Calculated properties

At the WC level, a sheet of TaSe2 (-1% uniaxial strain in its plane, at right angles to a shortest lattice vector) shows an electron work function of 5.41 eV. According to r²SCAN+D3(BJ), InB5N5P [P3m1] has a calculated density of 3.806 g/cm3, a ⟨dNN⟩ of 1.649 Å, a unit-cell parameter a of 2.640 Å, a c-axis length of 19.51 Å and a ⟨d⟩ from the In site to its 3 NNs of 2.214 Å. According to DFT (PBEsol), Hf₃N₄Zr [C2/m] has a mean atomic volume of 11.4 Å³/atom. At the DFT (PBEsol) level, Ge₅SiSn₂ [R3m] shows a mean atomic volume of 25.2 Å³/atom. According to DFT-LDA, hexagonal GaInO₃ (-4.5% biaxial strain in the (11-20) plane, other dimensions held) has a ⟨dNN⟩ of 1.907 Å, a shortest Ga–X distance (X in the first shell) of 1.856 Å and a longest Ga bond length in the first coordination shell of 1.867 Å. At the DFT (PBEsol) level, NiFe [R-3m] (+0.5% biaxial strain in the (0001) plane) shows a mean atomic volume of 10.8 Å³/atom. Measurements on unstrained NiFe (P4/mmm) find a volume of 11.49 Å³/atom (diffraction). At the rigid-ion Morse (force field) level, clinoenstatite (MgO₃Si) shows a mean atomic volume of 10.7 Å³/atom. When it is measured, the volume is 10.39 Å³/atom (diffraction). At the DFT (PBE) level, AlGa₄N₆Y [Cm] shows a harmonic average of the effective mass of holes over crystal directions of 1.512 m₀, a GH of 77.67 GPa, a Hill Young's modulus EH of 200.5 GPa, a Poisson's ratio νH in the Hill approximation of 0.291 and a longitudinal sound speed in the polycrystalline material of 7.048 km/s. According to DFT (PBEsol), WMoN2 [P-3m1] (-1.5% biaxial strain in the (0001) plane) has a calculated energy band gap of 0.00 eV. According to DFT (PBEsol), ε-Cu₃Sn [Pmmn] has a mean atomic volume of 13.9 Å³/atom. As measured, it has a volume of 14.05 Å³/atom (diffraction). At the PW91 level, Ba₂Cs [P6₃/mmc] shows a mean atomic volume of 66.0 Å³/atom. According to DFT (PBE), AsI₂Sr₂Tl [P-6m2] (+0.75% biaxial strain in the (0001) plane) has a strain-induced change in total energy of 0.556 meV/atom and an avg. in-plane stress (+ = tension) of 0.351 GPa. According to DFT (PBEsol), Ru7Co [Cmmm] (on the lattice of Fe7Co) has a total magnetic moment per atom of 0.11 μB/atom. At the DFT (PBEsol) level, CN₃Zr₄ [Pm-3m] (-4.5% biaxial strain in the (001) plane, other dimensions held) (remark: doubtful) shows a strain-induced change in total energy of 122.4 meV/atom. According to DFT (PBEsol), FHMg [F-43m] has a softest optical mode frequency at q = 0 (negative if unstable) of 278.1 cm⁻¹, an average high-frequency dielectric constant of 2.930, a direction-averaged n(0) of 1.712 and a refractive index difference ne − no of 0.000. At the PBE+D3 level, 2H-Au (-1.6% biaxial strain in the (11-20) plane) (remark: doubtful) shows a strain-induced change in total energy of -0.010 meV/atom.